Simulation summary

When chalcopyrite BeSiAs2 (I-42d) is calculated with HSE06, the calculated least direct gap is 1.66 eV and the calculated band gap with spin-orbit coupling is 1.55 eV.
When NaY2Te3 (Immm) is calculated with r²SCAN, the bulk modulus is 47 GPa.
We ran r²SCAN on Ag2MgGeO4 (Pc) (temperature: 300) and found that its lattice thermal conductivity in its best direction at 300 K by the Boltzmann equation in r2SCAN is 0.81 W/(m K), its mean lattice thermal conductivity with one isotope of each element at 300 K by the Boltzmann equation in r2SCAN is 0.75 W/(m K), its share of the heat-carrying phonons' scattering that is by four-phonon collisions at 300 K by the Boltzmann equation in r2SCAN is 32.9 %, its free path beyond which half of the heat is carried at 300 K by the Boltzmann equation in r2SCAN is 1.2 nm, its lattice thermal conductivity along a at 300 K by the Boltzmann equation in r2SCAN is 0.81 W/(m K) and its lattice thermal conductivity along b at 300 K by the Boltzmann equation in r2SCAN is 0.67 W/(m K).
When monoclinic gallium sesquisulfide is calculated with strained cells' levels (r2SCAN, without spin-orbit coupling), the electrons' deformation potential is 4.8 eV.
We ran r²SCAN on Sr2RuTaO6 (P4/mmm) and found that its shear modulus is 93 GPa and its Young's modulus is 240 GPa.
When HgZn2Te3 (Cc, no. 9) is calculated with Boltzmann equation in r2SCAN+rVV10, the share of the lattice thermal conductivity that is tunnelling between modes at 300 K by the Boltzmann equation in r2SCAN is 6.01 %, the ratio of the best direction's lattice thermal conductivity to the worst's at 300 K by the Boltzmann equation in r2SCAN is 1.28, the lattice thermal conductivity in its worst direction at 300 K by the Boltzmann equation in r2SCAN is 1.46 W/(m K), the mean width of the phonons, as a share of their frequency, at 300 K by the Boltzmann equation in r2SCAN is 2.42 % and the mean lattice thermal conductivity in r2SCAN with dispersion forces at 300 K is 1.69 W/(m K).
We ran r²SCAN on MgCoNi (Amm2, no. 38) and found that its net magnetic moment is 0.66 μB per atom.
We ran Boltzmann equation in r2SCAN+rVV10 on cadmoindite (cadmium thioindate) and found that its share of the lattice thermal conductivity that is tunnelling between modes at 300 K by the Boltzmann equation in r2SCAN is 6.81 %, its ratio of the best direction's lattice thermal conductivity to the worst's at 300 K by the Boltzmann equation in r2SCAN is 1.00, its lattice thermal conductivity in its worst direction at 300 K by the Boltzmann equation in r2SCAN is 6.18 W/(m K), its mean width of the phonons, as a share of their frequency, at 300 K by the Boltzmann equation in r2SCAN is 2.24 %, its mean lattice thermal conductivity at 300 K by the Boltzmann equation in r2SCAN is 6.18 W/(m K) and its mean lattice thermal conductivity in r2SCAN with dispersion forces at 300 K in grains of 20 nm is 1.51 W/(m K).
We ran r2SCAN+rVV10 on the (01-13) surface plane of TaVC (P3m1, no. 156) and found that its surface energy is 3.35 J/m².
We ran DD-r2SCANH with spin-orbit coupling on Zn2TaN3 (Cmc2_1, no. 36) and found that its calculated band gap is 3.76 eV. As measured, Zn2TaN3 (alloy, P63mc) has a band gap of 2.4 eV (film, UV-Vis absorption).
We ran HSEsol on BaGa2SiSe6 (P1, no. 1) and found that its formation energy is -1.04 eV per atom.
When ScAlCO (P63mc) is calculated with r²SCAN, the bulk modulus is 185 GPa.